Calculated properties

- Ga2AlN3 (P3m1): CHGNet 0.3.0 (machine-learned potential) volume 11.3 Å³/atom
- SnZnTe2 (P-6m2): rev-vdW-DF2 volume 37.6 Å³/atom
- Pb4SSeTe2 (P2/m): HSE06 computed band gap 1.03 eV
- TaV3O8 (Cmmm): PET-OMat-S (machine-learned potential) volume 10.9 Å³/atom
- cubic NaNbO3: SevenNet-0 (machine-learned potential) volume 12.9 Å³/atom; vs observed: volume 12.24 Å³/atom (diffraction)
- μ-Nb7Co6, -1% biaxial strain in the (0001) plane: PBE computed band gap 0.00 eV
- HfRhGe (P-62m), +2% uniaxial strain along [0001], other dimensions held: MACE-MPA-0 (machine-learned potential) energy relative to the unstrained cell 4.747 meV/atom, uniaxial stress, positive in tension 4.475 GPa
- beta-tridymite SiO2 (P63/mmc): PBEsol (remark: doubtful) hole mass (harmonic mean over directions) 1.458 m_e
- Ni3Au3Sn2 (R-3m): PBEsol density of states within about 0.2 eV of the Fermi level 0.466 states/eV per atom
- HfSnGe2O8 (I-4), +1.6% uniaxial strain along [001]: HSE06@PBE computed band gap 4.13 eV
- Co5Pd3 (P-6m2): MACE-MPA-0 (machine-learned potential) bulk modulus 177 GPa
- Li2TaVO6 (C2/m), on the lattice of Li2TaNbO6: LDA mean distance to the nearest neighbour 1.872 Å, mean distance from the V site to its 6 nearest neighbours 1.916 Å
- chalcopyrite InGaP2, -1.5% biaxial strain in the (001) plane: HSE06@PBE computed band gap 2.02 eV; vs observed: unstrained InGaP2 (phase not stated): band gap 1.86 eV (lattice-matched to GaAs; varies with ordering)
- B3N2As (C2/m): LDA energy of formation -0.78 eV/atom
- CuAsPCl (P3m1): PBE+D3(BJ) computed smallest direct gap 0.647 eV
- Ca2ZrTiO6 (P4/mmm): PBEsol volume 12.6 Å³/atom
- SnPb2Ge3 (I-4m2), +1.5% biaxial strain in the (001) plane: PBE+D3(BJ) density of states within about 0.2 eV of the Fermi level 0.167 states/eV per atom
- HfTiO4 (I-4m2), at 5 GPa: PBEsol volume 12.3 Å³/atom
- Ag2CuSn (Pmn21), +1.6% biaxial strain in the (100) plane: LDA density of states within about 0.2 eV of the Fermi level 0.277 states/eV per atom
- MoAg (Pm-3m): EAM (force field) (remark: doubtful) energy relative to the P21/m structure 197.9 meV/atom
- TaZn2 (Fd-3m): PET-OMat-S (machine-learned potential) volume 15.0 Å³/atom
- InAuS (Cmme): PBE+D3(BJ) (remark: doubtful: it relaxed to a cell whose proportions differ from the given one's by over 8%) computed band gap 0.00 eV
- W2MoSi6 (C222): PBEsol longest distance from Si to its first shell of neighbours 2.670 Å
- Sn2GeSe3 (P-3m1), +1.5% shear strain between [11-20] and [0001]: r2SCAN energy relative to the unstrained cell 0.946 meV/atom, shear stress 0.796 GPa